{"compound": "TiSn2Si3O12", "space_group": "P2, No. 3", "system": "+2% (100) biaxial strain, out-of-plane dimension fixed", "method": "PET-MAD-S 1.6 (machine-learned potential)", "total energy per atom referenced to zero strain [meV atom⁻¹]": 2.120, "direction-averaged in-plane stress σip (positive for tension) [GPa]": 1.123}
{"compound": "WTe2", "system": "atomically thin sheet", "method": "PBE", "valence band maximum below the vacuum level [eV]": 4.60}
{"compound": "PtGeSb2Te5", "space_group": "P3m1, No. 156", "system": "+0.75% (0001) biaxial strain", "method": "rev-vdW-DF2", "calculated electronic band gap [eV]": 0.00}
{"compound": "LiZnSb", "space_group": "P4/nmm, No. 129", "method": "PBE", "volume per atom [Å³ per atom]": 21.1}
{"compound": "TiVCSn", "space_group": "P3m1, No. 156", "system": "at the lattice parameters of GaVCSn", "method": "PBE", "mean nearest-neighbour (NN) spacing [angstrom]": 2.111, "average Ti-site bond length (3 nearest neighbors) [angstrom]": 1.986}
{"compound": "Ru", "space_group": "Fm-3m, No. 225", "method": "SevenNet-0 (machine-learned potential)", "longitudinal sound velocity vl (polycrystalline) [km s⁻¹]": 4.914, "speed of sound (shear waves, polycrystal) [km s⁻¹]": 1.049, "Debye temperature from elastic constants [K]": 148.2, "observed": "Ru (P63/mmc): Debye temperature = 600 K (0 K); Ru (hcp, P63/mmc): longitudinal speed of sound = 6530 m/s (293 K), transverse speed of sound = 3740 m/s"}
{"compound": "DyTaO4", "space_group": "P2/c, No. 13", "system": "-3% strain applied along the [010] axis", "method": "CHGNet 0.3.0 (machine-learned potential)", "remark": "not the ground state", "volume per atom [Å³ per atom]": 12.4, "observed": "unstrained DyTaO4 (P2/c): volume = 12.36 Å³/atom (diffraction)"}
{"compound": "anti-K2NiF4-type Ba4As2O", "method": "PBE", "remark": "doubtful: it includes the strain energy of another functional's geometry", "E_f [eV per atom]": -1.50}